First-principles data

rev-vdW-DF2 gives hcp Pd (biaxially strained by -2% in the (10-10) plane) a volume of 15.0 Å³ per atom. Experiment gives unstrained Pd (Fm-3m) a volume of 14.75 Å³/atom (diffraction).

SCAN gives chalcopyrite Sb2SnZn (pressurized to 1 GPa) a volume of 30.6 Å³ per atom.

PBE+U gives KCaCrO3 (Cmce) a volume of 15.4 Å³ per atom.

PET-OMat-S (machine-learned potential) predicts that lanthanum praseodymium zinc silicide (LaPrZn6Si4) (P6/mmm, #191) (biaxially strained by -1.2% in the (0001) plane) has a volume of 18.2 Å³ per atom.

rSCAN gives wolframite-type NbO4Sc (P2/c, #13) (biaxially strained by +2% in the (001) plane) a volume of 12.1 Å³ per atom.

PBEsol predicts that fcc Al has a volume of 16.2 Å³ per atom. Measurements on it find a volume of 16.60 Å³/atom (diffraction).

PET-OMat-S+D3(BJ) (machine-learned potential) predicts that Janus SSeSn (P3m1, #156) (P3m1-type order, 50% pairs of dissimilar atoms) has a volume of 24.2 Å³ per atom.

PBEsol gives Cd2AsI (P3m1) (remark: doubtful) a volume of 28.2 Å³ per atom.

PBEsol predicts that zirconium nitride (Zr3N4) (Fd-3m, #227) has a volume of 13.4 Å³ per atom. Experimentally, Zr3N4 (I-43d) has a volume of 10.94 Å³/atom (diffraction).

PBE+D3(BJ) predicts that AlB3As4 (P-6m2) has a volume of 19.9 Å³ per atom.

PBE gives BaPd2PAs (P4/mmm) (+2% biaxial strain in the (001) plane) a volume of 22.6 Å³ per atom.

GFN1-xTB (tight binding) predicts that IrNi3Si8 (R-3m) (-1.2% biaxial strain in the (0001) plane) has a volume of 15.2 Å³ per atom.

PET-MAD-S 1.6 (machine-learned potential) gives In8SSeTe6 (Cmm2, #35) (+2% axial strain in the [001] direction) a volume of 32.2 Å³ per atom.

PBEsol gives Ge3PbSi2 (Cm, #8) a volume of 24.3 Å³ per atom.

PBEsol gives FeCo2Si6 (P-3m1) (-2% uniaxial strain along [0001]) a volume of 12.5 Å³ per atom.

LDA predicts that Mg2SSe (P3m1, #156) has a volume of 24.1 Å³ per atom.

PET-OMat-S+D3(BJ) (machine-learned potential) gives Li8GeO6 (R-3) a volume of 7.9 Å³ per atom. Experiment gives Li8GeO6 (P63cm) a volume of 9.37 Å³/atom (diffraction).

r2SCAN predicts that cobalt titanium fluoride (CoTiF6) (Fm-3m, #225) (biaxially strained by -3% in the (001) plane) (remark: not the ground state) has a volume of 13.9 Å³ per atom.

PBE gives TiNbO4 (Cmmm) a volume of 11.3 Å³ per atom.

PBEsol gives ZrTa2C3 (P-3m1) a volume of 11.5 Å³ per atom.

PBE gives rock-salt ZrC (Fm-3m) a volume of 13.1 Å³ per atom. When it is measured, the volume is 12.98 Å³/atom (298 K, diffraction).

MACE-MPA-0+D3(BJ) (machine-learned potential) predicts that magnesium titanium oxide (MgTiO3) (C2/m, #12) (biaxially strained by +2% in the (001) plane) has a volume of 10.8 Å³ per atom. In the lab, unstrained MgTiO3 (R-3) shows a volume of 10.26 Å³/atom (diffraction).

GFN1-xTB (tight binding) gives AlB7P8 (Pmm2, #25) a volume of 17.1 Å³ per atom.

PBEsol gives intermetallic Mn3FePd3Ni (Imm2, #44) (+1.5% axial strain in the [100] direction) (remark: not the ground state) a volume of 13.5 Å³ per atom.

r2SCAN gives copper selenide (Cu2Se) (Pn-3m, #224) a volume of 23.1 Å³ per atom. Experimentally, Cu2Se (F-43m) has a volume of 16.60 Å³/atom (diffraction).

PBEsol predicts that Zr3Al3C5 (P63/mmc) (+3% uniaxial strain along [0001]) has a volume of 12.3 Å³ per atom.

PET-OMat-S (machine-learned potential) predicts that intermetallic TaWCo6 (P-6m2, #187) has a volume of 11.8 Å³ per atom.

PBE predicts that GeO8SiZr2 (I-4, #82) (+2.4% axial strain in the [110] direction) has a volume of 10.5 Å³ per atom.

GFN1-xTB (tight binding) predicts that GeN8Si5 (Pm, #6) (+2.4% axial strain in the [010] direction) has a volume of 11.7 Å³ per atom.

r2SCAN+D3(BJ) gives AlB7N8 (Fmm2, #42) (pressurized to 1 GPa) a volume of 9.1 Å³ per atom.

PBE gives nickel thallium boride (Ni9Tl5B4) (P6/mmm, #191) a volume of 13.9 Å³ per atom.

r2SCAN predicts that magnesium zinc oxide (Mg3Zn5O8) (Pm, #6) (+2% axial strain in the [001] direction) has a volume of 11.9 Å³ per atom.